First-principles data

At the DFT-r2SCAN level, ordered Cd0.125Hg0.25Zn0.625S (P3m1, no. 156) shows a lattice parameter a of 3.920 angstrom and a c lattice constant of 26.17 angstrom.
According to DFT-r2SCAN, ordered In0.25Al0.75P0.75Sb0.25 (Pmm2, no. 25) has a lattice parameter a of 4.063 angstrom, a lattice parameter b of 4.066 angstrom and a c lattice constant of 11.51 angstrom.
When ScRh3Si7 (R-3c) is measured, a = 7.506, c = 19.691 Å (diffraction). At the DFT-r2SCAN level, ScRh3Si7 (R-3c, no. 167) shows a lattice parameter a of 7.528 angstrom and a c lattice constant of 19.63 angstrom.
According to DFT-r2SCAN, ordered CdSe0.5Te0.5 (P3m1, no. 156) has a lattice parameter a of 4.487 angstrom and a c lattice constant of 7.339 angstrom.
According to DFT-PBEsol, Zn-site Ga in Ba3Sr3AgZn2 (P31m, no. 157) (1 out of 6) has a lattice parameter a of 8.636 angstrom, a c lattice constant of 5.247 angstrom, an avg. dopant–NN distance (9 neighbors) of 3.519 angstrom and a per-atom volume change ΔV/V0 of -0.198 %.
At the DFT-r2SCAN level, Ti-site Mg in Ti2ZnN MAX phase (1 out of 16) shows a lattice parameter a of 3.006 angstrom, a c lattice constant of 13.38 angstrom, an avg. dopant–NN distance (3 neighbors) of 2.229 angstrom and a per-atom volume change ΔV/V0 of 0.619 %.
At the DFT-r2SCAN level, Ge13C (I-4m2, no. 119) shows a lattice parameter a of 3.904 angstrom and a c lattice constant of 38.77 angstrom.
According to DFT-HSE06, Pb3CdTeSe3 (P4mm, no. 99) has a lattice parameter a of 4.396 angstrom, a c lattice constant of 12.12 angstrom, a density ρ of 7.788 g/cm^3, an average nearest-neighbor distance ⟨dNN⟩ of 2.925 angstrom and a mean interatomic distance between tellurium and its 6 nearest neighbouring atoms of 3.114 angstrom.
At the DFT-r2SCAN level, Zr-site Hf (site 1 of 2) in Zr3Ir2NiZn2Ga (Cm, no. 8) (1 out of 9) shows a lattice parameter a of 7.125 angstrom, a lattice parameter b of 12.40 angstrom, a c lattice constant of 3.363 angstrom, an avg. dopant–NN distance (13 neighbors) of 2.963 angstrom and a per-atom volume change ΔV/V0 of -0.228 %.
According to DFT-r2SCAN, Si-site Bi in Ti2CSi (P63/mmc, no. 194) (1 out of 8) has a lattice parameter a of 3.073 angstrom, a c lattice constant of 12.91 angstrom, an avg. dopant–NN distance (6 neighbors) of 2.807 angstrom and a per-atom volume change ΔV/V0 of 2.619 %.
At the DFT-PBEsol level, a (110) surface slab of KNa2P (slab thickness of about 8 Å, surface indexed in the ordered cell) shows a lattice parameter a of 5.061 angstrom, a lattice parameter b of 7.157 angstrom, an average nearest-neighbor distance ⟨dNN⟩ of 2.973 angstrom and a height difference Δz between the highest and lowest atoms of 5.507 angstrom.
At the DFT-PBEsol level, a (0001) surface slab of Cu2Sn3 (thickness ≈ 13 Å) shows a lattice parameter a of 4.321 angstrom, an average nearest-neighbor distance ⟨dNN⟩ of 2.623 angstrom and a height difference Δz between the highest and lowest atoms of 10.74 angstrom.
According to DFT-r2SCAN, Hf2Zr3Sb3 (P63/mcm, no. 193) has a lattice parameter a of 8.455 angstrom and a c lattice constant of 5.738 angstrom.
At the DFT-r2SCAN level, TiRh2Si (I4/mmm) shows a lattice parameter a of 3.933 angstrom, a c lattice constant of 7.029 angstrom, a density ρ of 8.606 g/cm^3, an average nearest-neighbor distance ⟨dNN⟩ of 2.637 angstrom and a closest atom–atom distance of 2.637 angstrom.
At the DFT-HSE06 level, Sc-site Lu in a sheet of ScI3 (1 out of 8) shows a lattice parameter a of 7.338 angstrom, a height difference Δz between the highest and lowest atoms of 3.428 angstrom, an avg. dopant–NN distance (6 neighbors) of 2.978 angstrom and a relative change in area per atom of 0.853 %.
According to DFT-r2SCAN, ordered Y3LiCu5Sn1.5Ge4.5 (P2, no. 3) (dopants on mutually distant sites) has a lattice parameter a of 5.829 angstrom, a lattice parameter b of 10.43 angstrom, a c lattice constant of 9.215 angstrom and a shortest Li–Li distance of 5.904 angstrom.